ScInAs2O8 (space group C2/m) | HSE06 | volume 13.1 Å3/atom
VMnCuO4 (space group Cmcm) | r²SCAN+U | volume 11.6 Å3/atom; vs experiment: volume = 11.67 Å³/atom (293 K, diffraction)
Y16GeC7S8 (space group P-1) | HSE06 | volume 19.5 Å3/atom
Ti3Tc2Pd (space group P-3m1) | r2SCAN | volume 14.9 Å3/atom
ordered Sr6Sn0.75Si0.25O8 (space group Pm-3m) | r²SCANh | volume 17.0 Å3/atom
Ti4CO (space group I-4m2) | r2SCAN | volume 12.9 Å3/atom
aluminum arsenite (AlAsO3) (space group Pnma) | r2SCAN | volume 9.9 Å3/atom
AlPdMg (space group Pnma) | r2SCAN | volume 16.6 Å3/atom
AgMgLi2 (space group F-43m) | r2SCAN | volume 17.6 Å3/atom
Tm5Si3C (space group P6_3/mcm) | r2SCAN | volume 20.8 Å3/atom
ordered BaZr0.125Ti0.875O3 (space group I4mm) | r2SCAN | volume 13.2 Å3/atom
YLa3O6 (space group R-3) | r²SCAN+rVV10 | volume 17.4 Å3/atom
Ru2Ba3O8 (space group C2/m) | r2SCAN | volume 16.6 Å3/atom
InMgF5 (space group C2/c) | r2SCAN | volume 13.1 Å3/atom
BeHgTe2 (space group I-42d) | HSEsol | volume 27.1 Å3/atom
ordered W0.75Mo0.25 (space group Fm-3m) | r2SCAN | volume 15.8 Å3/atom